Calculated properties

At the DFT (LDA) level, FeSeO4 (ferrous selenate) (space group Cmcm, #63) (remark: not the ground state) shows a net spin moment of 0.35 μ_B/atom.
At the DFT (LDA) level, FeNiB (space group Fmmm, #69) (under biaxial strain of -2% in the (010) plane) shows a net spin moment of 0.65 μ_B/atom.
At the DFT-PBEsol level, Al2Mo (space group Fm-3m) (on the lattice of Al2Cu) (remark: doubtful) shows a net spin moment of 0.12 μ_B/atom.
At the DFT (LDA) level, MnZn3 (space group Pm-3m) (remark: not the ground state) shows a net spin moment of 0.42 μ_B/atom.
According to PBE+U, LaVBiO6 (space group P-31c, #163) has a net spin moment of 0.00 μ_B/atom.
At the DFT (LDA) level, Ba2FeMoSe6 (space group I4/m, #87) (remark: doubtful) shows a net spin moment of 0.18 μ_B/atom.
At the PBE+U level, SrV2Nb2O9 (space group Aea2, #41) shows a net spin moment of 0.00 μ_B/atom.
As measured, Y2Mn2O7 (Fd-3m) has a saturation moment per atom of 0.4818 μB (powder, 5 K, magnetization versus field). At the DFT (LDA) level, pyrochlore Y2Mn2O7 shows a net spin moment of 0.55 μ_B/atom.
According to SCAN, CoCd (space group P-6m2) (on the lattice of CoZn) has a net spin moment of 0.77 μ_B/atom.
At the PBE+U level, Li3Ni3TiO8 (space group C2/c, #15) shows a net spin moment of 0.20 μ_B/atom.
Measurements on CoPd (Fm-3m) find a saturation moment per atom of 1.16 μB (extrapolated to 0 K and infinite field, magnetic induction). According to RPBE, CoPd (space group P3m1) has a net spin moment of 1.07 μ_B/atom.
When FeGe (cubic B20, P213) is measured, the saturation moment per atom is 0.5 μB. According to revTPSS, hexagonal iron monogermanide (in the ferromagnetic phase) has a net spin moment of 0.72 μ_B/atom.